Calculated properties

crystal & symmetry & case & functional & remark & mean atomic volume [Å^3/atom] & experiment \\
\hline
hexagonal LuNi₅ & P6/mmm & - & SevenNet-0 (machine-learned potential) & - & 13.2 & volume 13.39 Å³/atom (diffraction) \\
monoclinic Ge₄SeTe₃ & Cm & biaxial ε∥ = -2.4%, (001) plane & PBEsol & - & 24.7 & - \\
tetragonal Cu₅Pd & P4/mmm & - & PET-OMat-S (machine-learned potential) & - & 12.4 & - \\
hexagonal Mn₃N & P6₃22 & biaxial ε∥ = -1.6%, (101̄0) plane & r2SCAN & - & 11.3 & - \\
monoclinic MnHgCl₂ & C2/m & - & SevenNet-0 (machine-learned potential) & doubtful: it relaxed to a cell whose proportions differ from the given one's by over 8% & 31.0 & - \\
monoclinic strontium orthovanadate & C2 & biaxial ε∥ = +1.6%, (001) plane & PET-OMAD-S+D3(BJ) (machine-learned potential) & - & 13.7 & unstrained Sr3V2O8 (R-3m): volume 14.10 Å³/atom (diffraction) \\
monoclinic CrMn₂Cl₆ & C2/m & - & r²SCAN+rVV10 & - & 22.4 & - \\
Hf4AuGeC2 & P-6m2 & -3% biaxial strain in the (0001) plane & r2SCAN & - & 15.5 & - \\